Computed values

MnTcI6 (R3), double counting: following, kelvin: 600
functional: PBEsol+DMFT at 600 K
proportion of states on the magnetic ions at that gap's poorer edge: 27 %

CaC2-III (C2/m)
functional: hybrid DFT (HSE06)
calculated VBM–CBM gap: 3.6 eV

CsBa3SnCl3 (Pm-3m)
functional: HSEsol
crystallographic density Dx: 4.23 g/cm³
formation energy ΔEcp relative to the most competing phases: 64 meV atom⁻¹

Ba2AsF (R-3m)
functional: r2SCAN+rVV10
volume per atom: 29 Å³/atom

Co3O4 (Pmma)
functional: DFT (r2SCAN)
volume per atom: 9 Å³/atom
observed: Co3O4 (Fd-3m): volume = 9.43 Å³/atom (296 K, diffraction)

LiMoO2 (F-43m)
functional: DFT (r2SCAN)
magnetic moment: 0.0 μB/atom

Cs2NaInCl6 (Fm-3m)
functional: r2SCAN+rVV10
crystallographic density Dx: 3.57 g/cm³
formation energy ΔEcp relative to the most competing phases: -21 meV atom⁻¹
E_coh: 3.37 eV atom⁻¹

Ba2NdRuO6 (C2/m)
functional: DFT (r2SCAN)
remark: 4f moments left out
magnetic moment: 0.0 μB/atom

Li2TeI6 (P-31m)
functional: DD-RSH-CAM with spin-orbit coupling
calculated VBM–CBM gap: 2.2 eV

KCo3GeAs2 (Fmmm)
functional: DFT (r2SCAN)
magnetic moment: 0.0 μB/atom

RbEuAs2O7 (R3)
functional: the free ion's multiplets
free-ion μ_eff of the f ion at room temperature: 3.1 μB

La12Ni5Sn2 (Imm2)
functional: DFT (r2SCAN)
volume per atom: 29 Å³/atom